DFT results

orthorhombic GeSi$_{6}$C (Amm2) by r2SCAN => lattice constant a 3.667 Å, lattice constant b 7.397 Å, lattice constant c 10.43 Å, density 2.972 g/cm³, mean distance to the nearest neighbour 2.147 Å, shortest distance from Ge to its first shell of neighbours 2.294 Å
CH6BF4N3 (R3m) by HSE06+D3 => lattice constant a 7.373 Å, lattice constant c 8.585 Å, density 1.810 g/cm³, mean distance to the nearest neighbour 1.159 Å, shortest distance from F to its first shell of neighbours 1.384 Å, longest distance from F to its first shell of neighbours 1.409 Å [expt.: a = 7.452, c = 9.105 Å (diffraction)]
monoclinic Cr$_{7}$Ga$_{3}$ (C2/m) by PBEsol (remark: doubtful) => lattice constant a 12.81 Å, lattice constant b 4.009 Å, lattice constant c 5.056 Å, density 7.638 g/cm³, mean distance to the nearest neighbour 2.436 Å, β of the conventional cell 106.3 °
tetragonal Mg$_{2}$Pt$_{2}$ZnIn (P-4m2), pressure: 4 GPa by r2SCAN => lattice constant a 4.312 Å, lattice constant c 6.134 Å, density 9.013 g/cm³, mean distance to the nearest neighbour 2.633 Å, shortest distance from Zn to its first shell of neighbours 2.605 Å, longest distance from Zn to its first shell of neighbours 2.605 Å
NiAgCu2Al6 (P3m1) by r2SCAN => lattice constant a 4.151 Å, lattice constant c 10.04 Å, density 5.051 g/cm³, mean distance to the nearest neighbour 2.455 Å
NdPd2Ge2 (I4/mmm) by PBEsol => lattice constant a 4.234 Å, lattice constant c 10.28 Å, density 9.049 g/cm³, mean distance to the nearest neighbour 2.640 Å
monoclinic RuCuAl$_{4}$ (C2/m) by r2SCAN => lattice constant a 8.890 Å, lattice constant b 3.168 Å, lattice constant c 6.296 Å, density 5.454 g/cm³, mean distance to the nearest neighbour 2.582 Å, β of the conventional cell 110.6 °
tetragonal Ta$_{6}$AgAu (P4/mmm) by r2SCAN => lattice constant a 3.366 Å, lattice constant c 25.18 Å, density 16.19 g/cm³, mean distance to the nearest neighbour 2.837 Å
monoclinic NiIr$_{2}$Se$_{4}$ (C2/m) by r2SCAN => lattice constant a 12.34 Å, lattice constant b 3.735 Å, lattice constant c 6.437 Å, density 9.857 g/cm³, mean distance to the nearest neighbour 2.490 Å, β of the conventional cell 120.4 °
orthorhombic PtAg$_{3}$Cu$_{4}$ (Pmm2), +1.5% (100) biaxial strain by r2SCAN => lattice constant a 3.768 Å, lattice constant b 4.032 Å, lattice constant c 7.535 Å, density 11.21 g/cm³, mean distance to the nearest neighbour 2.617 Å, shortest distance from Pt to its first shell of neighbours 2.601 Å
Ba2La2O5 (P21/c) by r2SCAN => lattice constant a 7.290 Å, lattice constant b 7.156 Å, lattice constant c 7.077 Å, density 6.438 g/cm³, mean distance to the nearest neighbour 2.417 Å, β of the conventional cell 117.9 °
rhombohedral Mg$_{2}$Sn$_{5}$S$_{5}$Se$_{2}$ (R3m), -1.6% (10-10) biaxial strain by r2SCAN => lattice constant a 4.052 Å, lattice constant c 69.06 Å, density 4.950 g/cm³, mean distance to the nearest neighbour 2.802 Å, shortest distance from Sn to its first shell of neighbours 2.855 Å, longest distance from Sn to its first shell of neighbours 2.955 Å
orthorhombic Ti$_{2}$MnPt$_{2}$CoAl$_{2}$ (C222), P-4m2 configuration by PBEsol => lattice constant a 5.960 Å, lattice constant b 5.985 Å, lattice constant c 6.053 Å, density 10.06 g/cm³, mean distance to the nearest neighbour 2.592 Å
orthorhombic MnSn$_{2}$TaO$_{8}$ (Immm) by HSE06 => lattice constant a 6.592 Å, lattice constant b 6.876 Å, lattice constant c 12.34 Å, density 7.143 g/cm³, mean distance to the nearest neighbour 1.979 Å
Mn2N (Pbcn), spins ferromagnetic by PBEsol => lattice constant a 4.329 Å, lattice constant b 5.442 Å, lattice constant c 4.728 Å, density 7.388 g/cm³, mean distance to the nearest neighbour 1.890 Å [expt.: Mn2N (phase not stated): density = 6.51 g/cm³ (X-ray)]
tetragonal Ru$_{2}$Co$_{11}$NiZn$_{2}$ (I4/mmm), -1% (001) biaxial strain by PBEsol => lattice constant a 4.954 Å, lattice constant c 14.18 Å, density 9.925 g/cm³, mean distance to the nearest neighbour 2.474 Å, shortest distance from Zn to its first shell of neighbours 2.477 Å, longest distance from Zn to its first shell of neighbours 2.504 Å
hexagonal Sr$_{3}$PtIn$_{3}$Sn$_{2}$ (P-62m), uniaxial strain ε = -1% along [0001] by r2SCAN => lattice constant a 7.840 Å, lattice constant c 4.683 Å, density 6.928 g/cm³, mean distance to the nearest neighbour 3.058 Å, shortest distance from Pt to its first shell of neighbours 2.952 Å, longest distance from Pt to its first shell of neighbours 3.169 Å
Sb2SSeTe (C2/m), -3% (100) biaxial strain by rev-vdW-DF2 => lattice constant a 20.16 Å, lattice constant b 3.968 Å, lattice constant c 6.869 Å, density 5.854 g/cm³, mean distance to the nearest neighbour 2.835 Å, shortest distance from Te to its first shell of neighbours 2.953 Å
hexagonal V$_{4}$ZnAlC$_{2}$ (P-6m2), uniaxial strain ε = +3% along [1-100] by r2SCAN => lattice constant a 2.960 Å, lattice constant c 12.92 Å, density 5.515 g/cm³, mean distance to the nearest neighbour 2.183 Å, shortest distance from Al to its first shell of neighbours 2.738 Å, longest distance from Al to its first shell of neighbours 2.960 Å
monoclinic ordered ZrPtSe$_{2.5}$Te$_{1.5}$ (Pm), uniaxial strain ε = -1.6% along [100] by r²SCAN+rVV10 => lattice constant a 6.190 Å, lattice constant b 3.843 Å, lattice constant c 12.65 Å, density 7.466 g/cm³, mean distance to the nearest neighbour 2.606 Å, shortest distance from Se to its first shell of neighbours 2.541 Å
monoclinic Ca$_{3}$Ag$_{4}$In$_{2}$ (C2/m) by r2SCAN => lattice constant a 11.29 Å, lattice constant b 4.771 Å, lattice constant c 9.087 Å, density 5.860 g/cm³, mean distance to the nearest neighbour 2.921 Å, β of the conventional cell 115.2 °
rhombohedral Bi$_{3}$S$_{4}$ (R-3m), +0.8% (0001) biaxial strain by r²SCAN+D3(BJ) => lattice constant a 4.222 Å, lattice constant c 35.74 Å, density 6.819 g/cm³, mean distance to the nearest neighbour 2.788 Å, shortest distance from Bi to its first shell of neighbours 2.731 Å, longest distance from Bi to its first shell of neighbours 2.864 Å
orthorhombic YNi$_{2}$B$_{2}$ (Fddd) by r2SCAN => lattice constant a 5.808 Å, lattice constant b 9.067 Å, lattice constant c 9.292 Å, density 6.187 g/cm³, mean distance to the nearest neighbour 2.109 Å
rhombohedral Sr$_{2}$CaLaNi$_{8}$ (R3m), pressure: 8 GPa by r2SCAN => lattice constant a 5.025 Å, lattice constant c 24.65 Å, density 7.615 g/cm³, mean distance to the nearest neighbour 2.639 Å, shortest distance from Ca to its first shell of neighbours 2.922 Å, longest distance from Ca to its first shell of neighbours 3.052 Å
cubic strontium ferrate(IV), magnetic configuration: parallel by PBEsol => lattice constant a 3.796 Å, density 5.814 g/cm³, mean distance to the nearest neighbour 2.055 Å [expt.: SrFeO3 (perovskite, Pm-3m): a = 3.869 Å (cubic or pseudocubic cell), density = 5.488 g/cm³ (from unit-cell volume)]
tetragonal CoAg$_{2}$Cu$_{2}$ (I4/mmm), +2% (001) biaxial strain by PBEsol => lattice constant a 2.780 Å, lattice constant c 17.30 Å, density 9.983 g/cm³, mean distance to the nearest neighbour 2.536 Å, shortest distance from Cu to its first shell of neighbours 2.441 Å, longest distance from Cu to its first shell of neighbours 2.896 Å
trigonal ordered Hf$_{0.75}$Zr$_{0.25}$P (P3m1) by r2SCAN => lattice constant a 3.672 Å, lattice constant c 12.39 Å, density 8.613 g/cm³, mean distance to the nearest neighbour 2.589 Å
tetragonal TiMn$_{2}$Fe$_{5}$ (I4/mmm), -1.5% (001) biaxial strain by r2SCAN (remark: doubtful) => lattice constant a 3.525 Å, lattice constant c 16.54 Å, density 7.062 g/cm³, mean distance to the nearest neighbour 2.493 Å, shortest distance from Mn to its first shell of neighbours 2.493 Å, longest distance from Mn to its first shell of neighbours 2.733 Å
Nb$_{2}$AlC MAX phase (P6$_{3}$/mmc) by r2SCAN => lattice constant a 3.102 Å, lattice constant c 13.94 Å, density 6.428 g/cm³, mean distance to the nearest neighbour 2.354 Å, shortest distance from C to its first shell of neighbours 2.184 Å, longest distance from C to its first shell of neighbours 2.184 Å [expt.: a = 3.107, c = 13.888 Å (polycrystal, aluminium-poor samples), density = 6.44 g/cm³ (ceramic)]
monoclinic ordered Nb$_{0.3}$Ta$_{0.7}$ (C2/m) by r2SCAN => lattice constant a 14.03 Å, lattice constant b 4.666 Å, lattice constant c 5.734 Å, density 14.20 g/cm³, mean distance to the nearest neighbour 2.849 Å, β of the conventional cell 105.7 °
orthorhombic VPdAu (Pmmm), uniaxial strain ε = -2% along [001] by r2SCAN => lattice constant a 2.808 Å, lattice constant b 3.886 Å, lattice constant c 8.179 Å, density 13.19 g/cm³, mean distance to the nearest neighbour 2.707 Å, shortest distance from Pd to its first shell of neighbours 2.654 Å
cubic ordered Cu$_{2}$Zn$_{0.5}$Cd$_{0.5}$O$_{4}$ (F-43m) by r2SCAN => lattice constant a 8.447 Å, density 6.170 g/cm³, mean distance to the nearest neighbour 1.988 Å